{"compound": "Hf4Si2CO", "space_group": "P-3m1", "method": "SOGGA", "density of states N(E) averaged over approximately EF ± 0.2 eV [states/eV per atom]": 0.337}
{"compound": "Ga4N2PSb", "space_group": "R3m, No. 160", "system": "in the unit cell of Al4N2PSb", "method": "OFR2", "density of states N(E) averaged over approximately EF ± 0.2 eV [states/eV per atom]": 0.178}
{"compound": "AuZnGa2 intermetallic", "space_group": "Cmcm, No. 63", "system": "in the unit cell of CuZnGa2", "method": "r²SCAN+SOC", "density of states N(E) averaged over approximately EF ± 0.2 eV [states/eV per atom]": 0.221}
{"compound": "IrRu5", "space_group": "Cmmm", "method": "GGA-PBEsol", "density of states N(E) averaged over approximately EF ± 0.2 eV [states/eV per atom]": 0.972}
{"compound": "ordered Sn0.5Si3.5C", "space_group": "Imm2, No. 44", "method": "GFN1-xTB (tight binding)", "remark": "doubtful: it relaxed to a cell whose proportions differ from the given one's by over 8%", "density of states N(E) averaged over approximately EF ± 0.2 eV [states/eV per atom]": 0.298}
{"compound": "MnPtAg2", "space_group": "P4/mmm", "system": "at 2.5 GPa", "method": "r²SCAN", "density of states N(E) averaged over approximately EF ± 0.2 eV [states/eV per atom]": 0.267, "mean carrier speed at the Fermi energy [10⁵ m/s]": 7.196, "spin polarisation of the electronic states near the Fermi level [%]": -14.36, "largest on-site spin moment [μB]": 4.405}
{"compound": "strontium copper oxide (SrCuO2)", "space_group": "P4/mmm, No. 123", "system": "in the unit cell of SrAgO2", "method": "GGA-PBEsol", "density of states N(E) averaged over approximately EF ± 0.2 eV [states/eV per atom]": 0.348, "mean carrier speed at the Fermi energy [10⁵ m/s]": 4.019, "polycrystalline shear modulus in the Voigt-Reuss-Hill approximation [GPa]": 41.77, "E_VRH [GPa]": 102.9, "single-crystal elastic constant C11 [GPa]": 114.2, "single-crystal elastic constant C12 [GPa]": 78.80}
{"compound": "Ti2Pd3 intermetallic", "space_group": "Cmcm, No. 63", "method": "GGA-PBEsol", "density of states N(E) averaged over approximately EF ± 0.2 eV [states/eV per atom]": 0.810}
{"compound": "CoNi intermetallic", "space_group": "Pmma, No. 51", "system": "P = 10 GPa", "experiment": "CoNi (alloy, Fm-3m) at ambient pressure: ordered moment = 1.8 μB (for Co, neutron diffuse scattering)", "method": "HSE", "density of states N(E) averaged over approximately EF ± 0.2 eV [states/eV per atom]": 0.375, "spin polarisation of the electronic states near the Fermi level [%]": -48.44, "largest on-site spin moment [μB]": 2.151}
{"compound": "ruthenium phosphide (RuP)", "space_group": "Immm, No. 71", "method": "r²SCAN", "density of states N(E) averaged over approximately EF ± 0.2 eV [states/eV per atom]": 0.378, "mean carrier speed at the Fermi energy [10⁵ m/s]": 5.695, "polycrystalline shear modulus in the Voigt-Reuss-Hill approximation [GPa]": 49.37, "E_VRH [GPa]": 137.7, "Poisson's ratio (Hill)": 0.395, "polycrystalline longitudinal elastic wave velocity vl [km s⁻¹]": 5.935}
{"compound": "Fe3Co2Mn", "space_group": "P-3m1", "method": "revTPSS", "density of states N(E) averaged over approximately EF ± 0.2 eV [states/eV per atom]": 0.715, "spin polarisation of the electronic states near the Fermi level [%]": 8.56, "largest on-site spin moment [μB]": 2.667}
{"compound": "Fe3As", "space_group": "P63/mmc", "system": "spins parallel", "method": "WC", "density of states N(E) averaged over approximately EF ± 0.2 eV [states/eV per atom]": 0.979, "spin polarisation of the electronic states near the Fermi level [%]": -17.71, "largest on-site spin moment [μB]": 2.120}
{"compound": "UGe2", "space_group": "Cmmm", "experiment": "ordered moment = 1.4 μB (orthorhombic, for U, quoted from earlier experiment)", "method": "SOGGA11", "density of states N(E) averaged over approximately EF ± 0.2 eV [states/eV per atom]": 1.621, "spin polarisation of the electronic states near the Fermi level [%]": 49.85, "largest on-site spin moment [μB]": 1.332}
{"compound": "copper germanide (Cu2Ge)", "space_group": "P-62m, No. 189", "method": "HSE", "density of states N(E) averaged over approximately EF ± 0.2 eV [states/eV per atom]": 0.225}
{"compound": "Pt6Ag2Zn intermetallic", "space_group": "Fmmm, No. 69", "system": "+1.2% equibiaxial strain in (001)", "method": "GGA-PBEsol", "density of states N(E) averaged over approximately EF ± 0.2 eV [states/eV per atom]": 0.956, "total energy per atom referenced to zero strain [meV per atom]": 3.002, "average of the two in-plane principal stresses (tension taken as positive) [GPa]": 2.542}
{"compound": "Pd5Ag2Se", "space_group": "I4mm", "method": "vdW-DF-C09", "density of states N(E) averaged over approximately EF ± 0.2 eV [states/eV per atom]": 0.576}
{"compound": "La3Pt2CuIn3 intermetallic", "space_group": "P-62m, No. 189", "system": "shear strain of +3% between the [0001] and [1-100] directions", "method": "GGA-PBEsol", "density of states N(E) averaged over approximately EF ± 0.2 eV [states/eV per atom]": 0.618, "total energy per atom referenced to zero strain [meV per atom]": 3.256, "stress in shear [GPa]": 1.519}
{"compound": "WNiGa", "space_group": "Cmmm", "method": "SG4", "remark": "doubtful: the average over energy may be far from the value at the Fermi level itself, and can even change the other way", "density of states N(E) averaged over approximately EF ± 0.2 eV [states/eV per atom]": 0.611}
{"compound": "antiperovskite Cu4N", "space_group": "Pm-3m, No. 221", "method": "DFT-LDA", "density of states N(E) averaged over approximately EF ± 0.2 eV [states/eV per atom]": 0.332}
{"compound": "CCuN2", "space_group": "R-3m, No. 166", "method": "optB86b-vdW", "density of states N(E) averaged over approximately EF ± 0.2 eV [states/eV per atom]": 0.498, "mean carrier speed at the Fermi energy [10⁵ m/s]": 3.811}
{"compound": "UPt4Sn intermetallic", "space_group": "F-43m, No. 216", "method": "HSE", "density of states N(E) averaged over approximately EF ± 0.2 eV [states/eV per atom]": 0.846, "spin polarisation of the electronic states near the Fermi level [%]": 81.15, "largest on-site spin moment [μB]": 2.179}
{"compound": "Ta4Hf5", "space_group": "P-3m1", "method": "HSE", "density of states N(E) averaged over approximately EF ± 0.2 eV [states/eV per atom]": 0.890}
{"compound": "cadmium molybdenum nitride (CdMoN2)", "space_group": "P63mc, No. 186", "system": "in the unit cell of ZnMoN2", "method": "DFT-LDA", "density of states N(E) averaged over approximately EF ± 0.2 eV [states/eV per atom]": 0.056}
{"compound": "CoNiIn2 intermetallic", "space_group": "P3m1, No. 156", "system": "in the unit cell of AgNiIn2", "method": "GGA-PBEsol", "density of states N(E) averaged over approximately EF ± 0.2 eV [states/eV per atom]": 1.347, "spin polarisation of the electronic states near the Fermi level [%]": -66.63, "largest on-site spin moment [μB]": 1.632}